DFT results

Ca2SiSe4 (space group P21/m) by TM → theoretical smallest direct gap 2.281 eV
Ag3LaGa2O6 (space group C2/m) by HSE06 → theoretical smallest direct gap 2.251 eV
post-perovskite MgGeO3 (space group Cmcm) by PBEsol → theoretical smallest direct gap 2.722 eV; vs measured: MgGeO3 (Pbca): optical gap 5.68 eV (polycrystal, 295 K, diffuse reflectance)
Ag2ZnSnSTe3 (space group Cm), -2% biaxial strain in the (001) plane by PBE0 → theoretical smallest direct gap 1.077 eV